{"formula": "CsK2P", "sg": "Fm-3m, no. 225", "xc": "GW (G0W0 from LDA)", "computed bandgap energy [eV]": 1.98}
{"formula": "Ag3Ga", "sg": "P-3m1, no. 164", "xc": "DFT (PBEsol)", "remark": "doubtful", "basal-plane resistivity due to electron-phonon scattering at 300 K [μΩ·cm]": 5.958}
{"formula": "antifluorite lithium selenide", "sg": "Fm-3m, no. 225", "case": "uniaxially strained by +1% along [111]", "xc": "GW (G0W0 from PBE)", "computed lowest direct bandgap [eV]": 5.040}
{"formula": "NiAs-type nickel selenide", "xc": "r2SCAN meta-GGA", "elastic modulus C33 [GPa]": 174.0, "elastic modulus C44 [GPa]": 17.64, "VRH Poisson's ratio": 0.410, "isotropic aggregate VP [km s⁻¹]": 4.574, "aggregate shear-wave velocity VS [km s⁻¹]": 1.785, "elastic Debye temperature θD [K]": 243.2}
{"formula": "2H-zinc sulfide", "case": "uniaxially strained by +0.8% along [0001]", "xc": "DFT-LDA", "strain energy [meV atom⁻¹]": 0.445, "axial stress under uniaxial loading (tensile positive) [GPa]": 0.963}
{"formula": "potassium auride oxide", "sg": "Pm-3m, no. 221", "xc": "GLLB-SC", "computed bandgap energy [eV]": 2.96}
{"formula": "CdBeSSe", "sg": "R3m, no. 160", "xc": "DFT (PBEsol)", "minimum optical phonon frequency ω_min at the Γ point (imaginary modes negative) [1/cm]": 64.13}
{"formula": "zinc-blende AlAs", "sg": "F-43m", "case": "+1.6% biaxial strain in the (111) plane, other dimensions held", "xc": "PBE+D3", "direction-averaged hole mass mh (harmonic mean) [m₀]": 0.217, "strain energy [meV atom⁻¹]": 6.212, "mean biaxial stress (tension positive) [GPa]": 2.626}
{"formula": "rock-salt zirconium carbide", "sg": "Fm-3m, no. 225", "case": "under 12 GPa", "xc": "DFT (PBEsol)", "cell parameter a [Å]": 4.600, "density ρ [g cm⁻³]": 7.044, "avg. NN distance rNN [Å]": 2.300, "shortest bond length from C to its first coordination sphere [Å]": 2.300, "longest C bond length in the first coordination shell [Å]": 2.300, "relative volume variation [%]": -4.530, "experiment": "ZrC (Fm-3m) at ambient pressure: density 6.7 g/cm³ (theoretical density); ZrC (fcc, Fm-3m) at ambient pressure: a = 4.68 Å"}
{"formula": "LaLuV2O8", "sg": "I-4m2", "xc": "DFT-LDA", "average electron effective mass [m₀]": 1.07}
{"formula": "macedonite (lead titanate)", "case": "under 10 GPa", "xc": "DFT (PBEsol)", "remark": "without LO-TO splitting", "ω_max(Γ) [1/cm]": 594, "experiment": "PbTiO3 (tetragonal perovskite, P4mm) at ambient pressure: highest zone-centre phonon 626.8 cm⁻¹ (ceramic, 300 K, unpolarised Raman)"}
{"formula": "diyttrium carbide", "sg": "R-3m, no. 166", "case": "under 4.5 GPa", "xc": "DFT (PBEsol)", "relative volume variation [%]": -6.275}
{"formula": "InGaN2", "sg": "R3m, no. 160", "xc": "PET-OMAD-S (machine-learned potential)", "shear modulus (VRH average) [GPa]": 67.84, "Hill Young's modulus EH [GPa]": 176.6, "elastic modulus C11 [GPa]": 249.2, "elastic modulus C12 [GPa]": 96.71, "elastic modulus C13 [GPa]": 85.63, "elastic modulus C33 [GPa]": 303.4}
{"formula": "Al2NP", "sg": "R3m, no. 160", "case": "-0.8% (0001) biaxial strain", "xc": "DFT-LDA", "cell volume per atom [Å3/atom]": 14.5}
{"formula": "SrZn5", "sg": "P6/mmm, no. 191", "case": "at the lattice parameters of LaZn5", "xc": "DFT-LDA", "computed bandgap energy [eV]": 0.00}
{"formula": "B2AsSb", "sg": "R3m, no. 160", "case": "uniaxially strained by -0.75% along [0001]", "xc": "HSE06@PBE", "computed bandgap energy [eV]": 1.28}